Calculated properties

| Formula | Symmetry | Case | Functional | Remark | Result | measured |
|---|---|---|---|---|---|---|
| Cs$_{2}$Te$_{5}$ | C2/m, monoclinic | - | HSE06 hybrid DFT | - | ΔH$_{f}$ -0.63 eV/atom | - |
| Ba$_{2}$HgAs$_{2}$ | Cmc2$_{1}$, orthorhombic | -2.4% biaxial strain in (001), no Poisson relaxation | evGW@r²SCAN | - | calculated electronic band gap 0.53 eV | - |
| Mn$_{2}$CoAuSb$_{2}$ | P$\bar{4}$m2, tetragonal | - | r2SCAN meta-GGA | - | magnetic moment 1.38 μB per atom | - |
| GeSnO$_{2}$I$_{2}$ | P4mm, tetragonal | - | r²SCAN+rVV10 | - | volume per atom 22.1 Å³/atom | - |
| CuNbO3 | P21/c | +2% biaxial strain in the (001) plane | GW (G0W0@r²SCAN) | - | strong-absorption onset (α = 10 μm⁻¹) 1.852 eV; reflectivity at 589 nm 33.79 %; index of refraction at 589 nm 3.498; absorption index k at 589 nm 0.950; index of refraction at 193 nm 2.212; absorption index k at 193 nm 1.471 | - |
| Fe$_{2}$CoGe | F$\bar{4}$3m, cubic | -1% strain applied along the [001] axis | PBEsol+DMFT | - | max. long-lived d moment (PM state) 2.443 μ_B; max. instantaneous d moment 2.673 μ_B | - |
| Ti$_{5}$Ga | Cmmm, orthorhombic | in the unit cell of Ti$_{5}$Sn | r2SCAN meta-GGA | - | θ$_{D}$ from elastic constants 306.5 K | - |
| calcite-type InBO$_{3}$ | - | +2% strain applied along the [1$\bar{1}$00] axis | DFT-LDA | - | hole conductivity effective mass (directional harmonic mean) 1.479 m₀; strain energy E$_{s}$ 2.873 meV atom⁻¹; longitudinal stress in uniaxial tension (+) or compression (−) 4.480 GPa | - |
| Hf$_{4}$SnS$_{8}$Te$_{2}$ | P3m1, trigonal | - | MVS | - | calculated electronic band gap 0.00 eV | - |
| GePtO$_{4}$ | I4$_{1}$md, tetragonal | - | r2SCAN meta-GGA | - | average electron effective mass 0.45 m₀ | - |
| RhCu5 | P4/mmm | - | AM05 | doubtful: it includes the strain energy of another functional's geometry | energy difference ΔE with respect to the C2/m phase 16.18 meV atom⁻¹ | - |
| C$_{12}$H$_{14}$Cl$_{4}$N$_{4}$O$_{2}$Pt | P$\bar{1}$, triclinic | - | rVV10 | doubtful | hole conductivity effective mass (directional harmonic mean) 7.837 m₀ | - |
| PbSn$_{4}$S$_{2}$Te$_{3}$ | I4/mmm, tetragonal | - | r²SCAN+SOC | doubtful: it includes the strain energy of another functional's geometry | ΔH$_{f}$ -0.27 eV/atom | - |
| SrPd$_{4}$O$_{8}$ | R$\bar{3}$m, rhombohedral | (0001)-plane biaxial strain: +3% | BEEF-vdW | doubtful: the average over energy may be far from the value at the Fermi level itself, and can even change the other way | N(E) within ~0.4 eV of E$_{F}$ 0.758 states/eV per atom | - |
| Cd$_{3}$PCl$_{3}$ | Pm, monoclinic | - | HSE06 hybrid DFT | - | calculated lowest direct bandgap 2.047 eV; VRH shear modulus G 7.62 GPa; polycrystalline Young's modulus (Hill) 20.30 GPa; isotropic Poisson ratio (VRH) 0.332; v$_{L}$ (polycrystal) 2.919 km s⁻¹; transverse acoustic velocity v$_{T}$ in polycrystalline form 1.463 km s⁻¹ | - |
| C$_{3}$H$_{8}$ClNO$_{4}$ | P2$_{1}$/c, monoclinic | P = 4 GPa | HSE06+D3 | - | volume per atom 7.8 Å³/atom | C3H8ClNO4 (P21/c) at ambient pressure: volume 9.71 Å³/atom (293 K, diffraction) |